1. L12 ScPd3 in Pm-3m: PET-OMAD-S (machine-learned potential) volume 15.4 Å³/atom; vs measured: volume 15.79 Å³/atom (diffraction)
2. tetragonal BiOCl in P4/nmm: LDA hole mass (harmonic mean over directions) 0.987 m_e
3. hafnium carbide (HfC) in P6₃/mmc, No. 194: r²SCAN density of states within about 0.2 eV of the Fermi level 0.075 states/eV per atom
4. AlAs₂Ga₂P in P3m1, No. 156, -1.5% biaxial strain in the (11-20) plane: GW (G0W0@PBE) calculated band gap 1.49 eV